Sr3RhN3 [P63/m], (0001) surface, 13.1 Å film
functional: r²SCAN
surface energy: 0.76 J/m2

PdSnSe4 [P2/m], 2D slab, N = 2 layers
functional: TM
ionization potential: 5.57 eV

InN, cobalt substitutional on indium, 1 of 18 replaced
functional: PET-OMat-S (machine-learned potential)
substitution energy: 1.92 eV

SrAg2Al2 [I4/mmm]
functional: MACE-MPA-0 (machine-learned potential)
volume: 22.4 Å³/atom

VW(001) surface [Imma], thickness t = 17.4 Å
functional: mBEEF
work function: 4.89 eV

Rb2AgCuBr4Cl2 [I4/mmm]
functional: r²SCANh
calculated widest gap near the Fermi level: 2.554 eV

Ti2NbRh3(110) surface [P4/mmm], thickness t = 4.1 Å
functional: HSE06
work function: 4.15 eV

CaIrAl4Si2 [P4/mmm], strontium substitutional on calcium, 1 of 4 replaced
functional: HSE06
substitution energy: -0.13 eV

CaNiSi2 [P6_3/mmc]
functional: r²SCAN
lattice constant a: 3.857 Å
lattice constant c: 10.69 Å
density: 3.736 g/cm³
mean distance to the nearest neighbour: 2.492 Å
shortest distance between two atoms: 2.321 Å

In2Al3P5 [Cm], neutral vacancy on the phosphorus sublattice (site 3 of 5), 30-atom cell, chemical potentials of the pure elements
functional: GGA-PBEsol
remark: doubtful
formation energy: 2.65 eV

InGa7Se4S4 [Pm], As substituting for Se (site 3 of 4), 1 in 8
functional: HSE06+D3(BJ)
calculated widest gap near the Fermi level: 1.606 eV
calculated gap between filled and empty levels: 0.000 eV

triclinic CuWO4
functional: OFR2
remark: not the ground state
largest spin moment on one atom: 0.631 μB
observed: ordered moment = 0.67 μB (for Cu)

Co4NiCu [P3m1]
functional: PET-OMat-S (machine-learned potential)
formation energy: 0.02 eV/atom

YAu2Ga2(100) surface [I4/mmm], thickness t = 7.9 Å
functional: LDA
remark: doubtful: it includes the strain energy of another functional's geometry
surface energy: 1.46 J/m2

CaAuGa, (100) slab, approximately 8 Å thick, indexed in the ordered unit cell, with Sr on the outermost Ca sites
functional: rev-vdW-DF2
work function: 2.65 eV

β-NaFeO2-type MgSiN2, vanadium substitutional on silicon, 1 of 8 replaced
functional: HSE06
remark: doubtful
calculated widest gap near the Fermi level: 2.834 eV
observed: undoped MgSiN2 (Pna21): band gap = 5.6 eV (X-ray emission and absorption)